crystal, symmetry, case, functional, remark, result, experiment
MnVO₃, R-3, pressurized to 1.5 GPa, HSEsol, -, max. atomic spin moment ms 4.014 Bohr magnetons, -
hexagonal FeTe, P63/mmc, -, GGA-PBE, -, electronic density of states near the Fermi level (within about 0.2 eV) 0.995 states/eV per atom; Fermi velocity averaged over the Fermi surface 2.811 10⁵ m/s; spin polarization near EF -33.59 %; max. atomic spin moment ms 1.884 Bohr magnetons, "FeTe (P4/nmm): ordered moment = 2 μB (for Fe, approximate value, slight excess Fe, neutron diffraction)"
CoGa2O4, Fd-3m, -, PBE+U, -, max. atomic spin moment ms 2.710 Bohr magnetons, -
HfGeSi4N8, I-4, -, HSE06@PBE, -, calculated energy gap 3.89 eV, -
TaVO₅, Pm, pressurized to 3 GPa, r²SCAN, doubtful, electron effective mass 1.45 m_e, -
NiCu₂Zn, P4/mmm, -0.8% axial strain in the [110] direction, revPBE, -, electronic density of states near the Fermi level (within about 0.2 eV) 0.290 states/eV per atom; Fermi velocity averaged over the Fermi surface 6.155 10⁵ m/s, -
HgZn₃S₂Se₂, Cm, -, MACE-MPA-0 (machine-learned potential), -, bulk modulus B0 56 GPa, -
Ba3Al2Si2, Immm, "+3% biaxial strain in the (010) plane, other dimensions held", GGA-PBEsol, -, electronic density of states near the Fermi level (within about 0.2 eV) 0.480 states/eV per atom; mean in-plane stress (negative in compression) 2.446 GPa, -
FeRu, R-3m, -, GGA-PBEsol, not the ground state, average distance from each atom to its closest neighbor 2.569 Å; lattice parameter along the a axis 2.601 Å; lattice constant c 12.51 Å; minimum nearest-neighbour distance for Ru 2.569 Å, -
HfMoTi₂O₈, Cmmm, -, GGA-PBEsol, -, ΔHf -2.85 eV per atom, -
BaMoO₃, Pm-3m, cell parameters taken from BaBiO₃, RPBE, -, electronic density of states near the Fermi level (within about 0.2 eV) 0.660 states/eV per atom, -
rock-salt LiF, -, +0.8% axial strain in the [001] direction, PET-OMat-S (machine-learned potential), -, mean atomic volume 8.4 Å^3/atom, unstrained LiF (Fm-3m): volume = 8.17 Å³/atom (diffraction)
InGaSeTe, P-6m2, -, DFT-LDA, -, mean atomic volume 28.9 Å^3/atom, -
HfSnO4, P-4m2, -, optB88-vdW, -, lowest Γ-point phonon frequency excluding acoustic modes (imaginary reported as negative) 77.43 cm^-1, -
AlB₃P₄, P-43m, -, PET-MAD-S 1.6 (machine-learned potential), -, mean atomic volume 13.8 Å^3/atom, -
ordered Fe₃Ga₀.₅In₀.₅, P4/mmm, pressurized to 10 GPa, GGA-PBE, -, calculated energy gap 0.00 eV, -
HfTaSi2, Pmmn, -, GGA-PBE, -, mean atomic volume 16.9 Å^3/atom, -
Mg₃Ge, P6₃/m, -, SCAN, "doubtful: the k-mesh, or the interpolation on it, may be too coarse", electronic density of states near the Fermi level (within about 0.2 eV) 0.377 states/eV per atom, -
SrAl₂SnO₆, P4/mmm, -, GGA-PBE, -, ΔHf -2.26 eV per atom, -
ordered Ta₀.₂₅Nb₀.₇₅O₂, Cmmm, (001)-plane biaxial strain: -1%, GGA-PBEsol, -, largest O–ligand distance in the first coordination shell 2.099 Å; lattice strain perpendicular to the (001) planes 1.290 %, -
δ-NbN, -, -, GGA-PBEsol, -, mass per unit volume 8.462 g/cm3; average distance from each atom to its closest neighbor 2.189 Å; lattice parameter along the a axis 4.378 Å; Nb-site bond length averaged over the 6 nearest neighbours 2.189 Å, "density = 8.4 g/cm³ (NaCl type), a = 4.38 Å (B1 (rock-salt))"
FeB-type TiSi, -, (001)-plane biaxial strain: +1.2%, r²SCAN, -, lattice parameter along the a axis 6.588 Å; lattice parameter b 3.677 Å; lattice constant c 4.963 Å; mass per unit volume 4.196 g/cm3; average distance from each atom to its closest neighbor 2.484 Å; d_min(Ti–first shell) 2.563 Å, "TiSi (Pnma): a = 6.55, b = 3.64, c = 4.99 Å (published cell of synthetic TiSi, on the paper's own axes); unstrained TiSi (Pnma): density = 4.21 g/cm³ (X-ray)"
VPb₂, P6₂22, -, WC, -, net spin moment 0.49 μ_B/atom, -
InGa3Se3S, P3m1, -, PET-MAD-S 1.6+D3(BJ) (machine-learned potential), -, mean atomic volume 24.7 Å^3/atom, -
InGa₃P₂Sb₂, R3m, cell parameters taken from InAl₃P₂Sb₂, r²SCAN, -, average distance from each atom to its closest neighbor 2.483 Å; Ga-site bond length averaged over the 4 nearest neighbours 2.549 Å, -
α-ZrSi, Pnma, -, GGA-PBEsol, -, largest Si–ligand distance in the first coordination shell 2.903 Å, -
WSe₂, -, nanosheet, PET-OMat-S (machine-learned potential), -, mean in-plane stiffness (2D Young's modulus) 105.3 N/m, -
Na₂HCl, R-3m, -, PBE0@PBE, -, calculated energy gap 5.80 eV, -
Pt₄AgLiIn₂, P4/mmm, -, DFT-LDA, -, mass per unit volume 15.20 g/cm3; average distance from each atom to its closest neighbor 2.746 Å; lattice parameter along the a axis 4.021 Å; lattice constant c 7.599 Å; Li-site bond length averaged over the 12 nearest neighbours 2.765 Å, -
CrNiAs, P-62m, -, DFT-LDA, -, electronic density of states near the Fermi level (within about 0.2 eV) 0.939 states/eV per atom; spin polarization near EF -16.30 %; max. atomic spin moment ms 1.192 Bohr magnetons, "ordered moment = 1.25 μB (powder, for Cr, neutron diffraction)"
NaPO₃, R3m, -, r²SCAN, -, electron effective mass 0.58 m_e, -
ordered Zr₀.₅Ti₀.₅Ge, R-3m, -0.8% axial strain in the [0001] direction, GGA-PBE, -, mean transverse normal strain 0.347 %, -